When WS2 (R3m) is measured, the electron affinity is 3.62 eV (film, 1 layer, inverse photoemission with UPS). At the DFT-LDA level, a nanosheet of WS$_2$ (space group P6$_3$/mmc, hexagonal) (layer count 2) shows an electron affinity χ of 4.28 eV.
At the PBE0@PBE level, a film, in (111) orientation, of Mg$_2$Ge (thickness of about 11 Å, with substitution of the outermost Mg by Be) shows an electron affinity χ of 4.05 eV.
At the PBEsol+D3(BJ) level, a two-dimensional crystal of Sb2SSeTe (space group P21/m) (1L) shows an electron affinity χ of 4.54 eV.
According to PW91, a nanosheet of SnGeBi$_4$Te$_8$ (space group C2/m, monoclinic) (layer count 2) has an electron affinity χ of 4.10 eV.
At the WC level, SnSi$_2$Ge$_3$ (11$\bar{2}$0) (space group P3m1, trigonal) (film thickness: 4.0 Å, termination: H) (remark: doubtful: the step to a band edge, which was taken from another method's bands, may not hold here) shows an electron affinity χ of 2.75 eV.
At the DFT-LDA level, α-cristobalite-like CO$_2$ (100) (space group P4$_1$2$_1$2, tetragonal) (8.2 Å slab) shows an electron affinity χ of 4.72 eV.
According to HSE06@PBE, the (11-20) surface of Cd2PI (space group P3m1) (8.7 Å film) has an electron affinity χ of 3.69 eV.
At the PBE+D3 level, monoclinic GaAlO$_3$ (100) (11.7 Å slab) shows an electron affinity χ of 3.71 eV.
According to GGA-PBEsol, InGa$_5$P$_6$ (010) (space group Cm, monoclinic) (5.8 Å slab) has an electron affinity χ of 5.13 eV.
In the lab, the (10-10) surface of GaN (P63mc) shows an electron affinity of 4.06 eV ((10-10) face, scanning tunnelling spectroscopy in vacuum). At the PBE+D3 level, wurtzite GaN (10$\bar{1}$0) (5.6 Å slab) shows an electron affinity χ of 3.72 eV.
At the GGA-PBE level, InGaNAs (11$\bar{2}$0) (space group P3m1, trigonal) (3.5 Å slab) shows an electron affinity χ of 3.80 eV.
At the r2SCAN meta-GGA level, HfGeO$_4$ (100) (space group Cmmm, orthorhombic) (13.2 Å slab) shows an electron affinity χ of 6.43 eV.
According to HSE06 hybrid DFT, Al$_2$CTe (11$\bar{2}$0) (space group R3m, rhombohedral) (5.4 Å slab) (remark: doubtful: the step to a band edge, which was taken from another method's bands, may not hold here) has an electron affinity χ of 3.99 eV.
According to HSEsol, Al$_3$InP$_2$Sb$_2$ (010) (space group Cm, monoclinic) (6.3 Å slab) has an electron affinity χ of 4.76 eV.
At the WC level, GaAl$_2$P$_3$ (010) (space group Imm2, orthorhombic) (5.8 Å slab) shows an electron affinity χ of 5.06 eV.
According to optB88-vdW, a nanosheet of MoSeTe (remark: doubtful) has an electron affinity χ of 4.93 eV.
At the GGA-PBE level, a film, in (110) orientation, of HgTe (film thickness ~12 Å) shows an electron affinity χ of 4.27 eV.
At the r2SCAN meta-GGA level, the (010) surface of CdSb (space group Pbca) (8.4 Å film) shows an electron affinity χ of 3.71 eV.
At the HSEsol level, a sheet of MgAl2H8 (space group P-3m1) (2 layers) shows an electron affinity χ of 2.87 eV.
At the HSE06@PBE level, a nanosheet of WMoSe$_4$ (space group Pmma, orthorhombic) (layer count 3) shows an electron affinity χ of 3.62 eV.
According to PBE0@PBE, the (100) surface of Na4ZrCO6 (space group C2) (9.3 Å film) has an electron affinity χ of 0.95 eV.
According to HSE06@PBE, a nanosheet of W$_2$S$_3$Se (space group Pm, monoclinic) (1 layer thick) has an electron affinity χ of 3.31 eV.
According to GGA-PBE, the (010) surface of Mg2HgZnO4 (space group Amm2) (15.9 Å film) has an electron affinity χ of 5.09 eV.
According to DFT-LDA, zinc-blende SnC (110) (space group F$\bar{4}$3m, cubic) (film thickness: 9.0 Å, termination: H) has an electron affinity χ of 2.98 eV.
At the HSE06@PBE level, AlBN$_2$ (010) (space group Cm, monoclinic) (5.4 Å slab) shows an electron affinity χ of 2.61 eV.
Measurements on HfO2 (phase not stated) find an electron affinity of 2.7 eV. At the HSE06@PBE level, the (110) surface of anatase HfO2 (space group I41/amd) (4.2 Å film) shows an electron affinity χ of 2.17 eV.
Experiment gives InSe (layered, R3m) an electron affinity of 4.45 eV (few layers). At the DFT-LDA level, a nanosheet of rhombohedral InSe (layer count 2) shows an electron affinity χ of 4.75 eV.
According to GGA-PBEsol, YAlO$_3$ (11$\bar{2}$0) (space group R$\bar{3}$c, rhombohedral) (5.3 Å slab) has an electron affinity χ of 2.34 eV.
At the PW91 level, BaAu$_2$PbO$_4$ (010) (space group C2/m, monoclinic) (7.6 Å slab) shows an electron affinity χ of 4.37 eV.
According to SCAN, the (11-20) surface of Sn2CGe (space group P3m1) (7.9 Å film) has an electron affinity χ of 4.19 eV.
According to HSEsol, BaSrZn$_2$O$_2$S$_2$ (010) (space group Amm2, orthorhombic) (3.9 Å slab) has an electron affinity χ of 1.98 eV.
At the rev-vdW-DF2 level, a nanosheet of Ge$_2$SSe (space group P2$_1$/m, monoclinic) (layer count 2) shows an electron affinity χ of 3.75 eV.